First-principles data

At the DFT-HSE06 level, aragonite CaCO3 (Pnma) shows a volume of 11.4 Å³/atom. Experiment gives CaCO3 (Pnma) a volume of 11.35 Å³/atom (diffraction).

At the DFT-PBEsol level, RhCo2Ni (P4mm) shows a volume of 11.3 Å³/atom.

According to DFT-PBEsol, In3LaY2Ga3 (Amm2) has a volume of 23.1 Å³/atom.

According to MACE-MPA-0+D3(BJ) (machine-learned potential), ordered LiGaSe0.5Te1.5 (C2) has a volume of 27.1 Å³/atom.